DFT results

orthorhombic Nb3Mo3AgAl in Pmm2 | PET-OMat-S (machine-learned potential) (remark: without LO-TO splitting) | ω_max(Γ) 316 cm⁻¹
VZr2NbSi4 in Pmmm | PET-MAD-S 1.6 (machine-learned potential) (remark: without LO-TO splitting) | ω_max(Γ) 373 cm⁻¹
monoclinic IrNi3Si4 in Pm | MACE-MPA-0 (machine-learned potential) (remark: without LO-TO splitting) | ω_max(Γ) 393 cm⁻¹
cubic K3SbO4 in I-43m | DFT-PBEsol (remark: without LO-TO splitting) | ω_max(Γ) 678 cm⁻¹
ScInN2 in R-3m | DFT-PBE (remark: without LO-TO splitting) | ω_max(Γ) 565 cm⁻¹
trigonal Sn2Zn2S3Se in P3m1 | DFT (LDA) (remark: without LO-TO splitting) | ω_max(Γ) 341 cm⁻¹
2H delafossite CuGaO2, +1.6% biaxial strain in the (0001) plane, other dimensions held | DFT-PBE (remark: without LO-TO splitting) | ω_max(Γ) 696 cm⁻¹ [lab value: unstrained CuGaO2 (rhombohedral delafossite, R-3m): highest zone-centre phonon = 729 cm⁻¹ (Raman spectroscopy)]
GaBNP in P3m1, at 10 GPa | DFT-PBEsol (remark: without LO-TO splitting) | ω_max(Γ) 954 cm⁻¹
HfSSe, nanosheet, +3.2% uniaxial strain along a shortest lattice vector, other dimensions held | DFT-PBEsol (remark: without LO-TO splitting) | ω_max(Γ) 300 cm⁻¹
4H-SiC, +2% biaxial strain in the (11-20) plane, other dimensions held | DFT-PBEsol (remark: without LO-TO splitting) | ω_max(Γ) 861 cm⁻¹ [lab value: unstrained SiC (3C (zinc blende), F-43m): highest zone-centre phonon = 797.5 cm⁻¹ (292 K, FTIR reflectance)]
trigonal BAl2AsSb2 in P3m1 | PET-OMAD-S (machine-learned potential) (remark: without LO-TO splitting) | ω_max(Γ) 581 cm⁻¹
zinc-blende CdS in F-43m, +1.5% uniaxial strain along [111], other dimensions held | PET-OMat-S (machine-learned potential) (remark: without LO-TO splitting) | ω_max(Γ) 211 cm⁻¹ [lab value: CdS (F-43m): highest zone-centre phonon = 246 cm⁻¹ (film, 4.1 nm, 100 K, in situ resonant Raman)]
GeSi5C5Sn in Cm | MACE-MPA-0 (machine-learned potential) (remark: without LO-TO splitting) | ω_max(Γ) 703 cm⁻¹
cubic PbZrO3 | PBE+rVV10L (remark: without LO-TO splitting) | ω_max(Γ) 537 cm⁻¹
trigonal ordered Ga0.5In0.5Sb in P3m1 | DFT-r2SCAN (remark: without LO-TO splitting) | ω_max(Γ) 208 cm⁻¹
La2GeSiO7 in Cm, on the lattice of In2GeSiO7 | DFT-r2SCAN (remark: without LO-TO splitting) | ω_max(Γ) 1053 cm⁻¹